{"formula": "K2HfO3", "sg": "Cmcm", "xc": "DFT-r2SCAN", "atomic volume [Å3/atom]": 18}
{"formula": "ferrous oxide", "sg": "C2/c, No. 15", "case": "gap: HSE06, wavelength: 589, thickness: 500", "xc": "r2SCAN+U with independent particles and HSE06's gap", "electronic contribution to the relative permittivity at the independent-particle level": 4.75, "expt.": "FeO (rocksalt, Fm-3m): electronic permittivity 9.6 (nonstoichiometric Fe1-xO, infrared)"}
{"formula": "Pb1 S3 Sn1", "sg": "Pnma, No. 62", "case": "start: r²SCAN", "xc": "GW (G0W0 from r2SCAN)", "theoretical band-gap energy [eV]": 1.8, "expt.": "band gap 1.05 eV (orthorhombic)"}
{"formula": "Be1 Ca1 F6 K2", "sg": "Fm-3m, No. 225", "xc": "DFT-HSE06", "theoretical band-gap energy [eV]": 9.5}
{"formula": "cadmium orthosilicate", "sg": "I-42d, No. 122", "xc": "DFT-PBE", "crystal density [g cm⁻³]": 5.27, "E_hull (compound itself excluded from the hull) [meV/atom]": 15, "cohesive energy [eV/atom]": 4.46}
{"formula": "FeH(OH)F2·H2O", "sg": "Cm, No. 8", "xc": "r2SCAN+rVV10", "magnetic moment per atom [Bohr magnetons per atom]": 0.0}
{"formula": "PbFeF7", "sg": "C2/m", "xc": "r2SCAN+U", "maximum on-site magnetic moment [μ_B]": 4.02, "magnetization [T]": 0.00, "ferromagnetic stabilization energy relative to the lowest competing magnetic order [meV per magnetic atom]": -27}
{"formula": "potassium chromate(VI)", "sg": "P-3m1, No. 164", "xc": "DFT-r2SCAN", "atomic volume [Å3/atom]": 17, "expt.": "K2CrO4 (Pnma): volume 16.84 Å³/atom (diffraction)"}